Simulation summary

At the r²SCAN+rVV10 level, RbKAu<sub>2</sub> in Fm-3m, #225 shows a mean atomic volume of 30.9 A^3/atom. According to DFT-r2SCAN, BeSi2CN2 in Cm has a mean atomic volume of 9.1 A^3/atom. According to DFT-r2SCAN, HfCuSn in F-43m has a mean atomic volume of 19.5 A^3/atom. According to rev-vdW-DF2, Tl<sub>2</sub>GeAs<sub>2</sub>S<sub>6</sub> in P-3, #147 has a mean atomic volume of 24.2 A^3/atom. At the r²SCAN+rVV10 level, half-Heusler MgCuSb shows a mean atomic volume of 19.5 A^3/atom. As measured, it has a volume of 19.55 Å³/atom (diffraction). At the DFT-r2SCAN level, RbSeO2F in Cc shows a mean atomic volume of 18.5 A^3/atom. At the r²SCAN+D4 level, Cd<sub>4</sub>Te<sub>6</sub>O<sub>13</sub>Cl<sub>6</sub> in P-1, #2 shows a mean atomic volume of 17.6 A^3/atom. In experiments on Cd4Te6O13Cl6 (P-1), the volume is 17.57 Å³/atom (293 K, diffraction). At the DFT-r2SCAN level, Rb<sub>3</sub>Pd<sub>2</sub>CuTe<sub>2</sub> in Cm, #8 (spin-unpolarized) shows a mean atomic volume of 30.6 A^3/atom. According to DFT-r2SCAN, MgHfIr<sub>2</sub> in Fm-3m, #225 has a mean atomic volume of 16.0 A^3/atom. According to r²SCAN+rVV10, KBi in P212121 has a mean atomic volume of 40.3 A^3/atom. At the DFT-r2SCAN level, FeB-type YNi in Pnma, #62 shows a mean atomic volume of 20.1 A^3/atom. When it is measured, the volume is 20.34 Å³/atom (diffraction). At the r²SCAN+rVV10 level, NaNb<sub>2</sub>S<sub>4</sub> in Pmm2, #25 shows a mean atomic volume of 20.1 A^3/atom. At the DFT-PBEsol level, ScIrH<sub>3</sub> in Cmcm, #63 shows a mean atomic volume of 8.6 A^3/atom. According to r²SCAN+D4, RhTe3 in C2/m has a mean atomic volume of 27.6 A^3/atom. According to DFT-r2SCAN, La<sub>3</sub>CuSnS<sub>7</sub> in P6<sub>3</sub>, #173 has a mean atomic volume of 23.6 A^3/atom. At the r²SCAN+rVV10 level, RbNa<sub>2</sub>CuO<sub>2</sub> in I4/mmm, #139 shows a mean atomic volume of 16.6 A^3/atom. According to r²SCAN+D4, LuTeCl in Pmmn, #59 has a mean atomic volume of 31.7 A^3/atom. At the r²SCAN+rVV10 level, Sr8Cu3In4N5 in Immm shows a mean atomic volume of 22.1 A^3/atom. In the lab, it shows a volume of 22.43 Å³/atom (diffraction). According to DFT-r2SCAN, HfTiBN in Cmcm, #63 has a mean atomic volume of 11.1 A^3/atom. At the DFT-HSE06 level, SrPbHf2O6 in Imm2 shows a mean atomic volume of 13.8 A^3/atom. According to DFT-r2SCAN, Ni3S2 in R32 has a mean atomic volume of 13.1 A^3/atom. Experiment gives Ni3S2 (R32) a volume of 13.50 Å³/atom (diffraction). At the DFT-PBE level, CaGaSiN<sub>3</sub> in Cc, #9 shows a mean atomic volume of 12.3 A^3/atom. At the r²SCAN+rVV10 level, K<sub>3</sub>H in Cmcm, #63 shows a mean atomic volume of 50.2 A^3/atom. According to r²SCAN+rVV10, CaGeP<sub>2</sub>S<sub>6</sub> in R3, #146 has a mean atomic volume of 23.0 A^3/atom.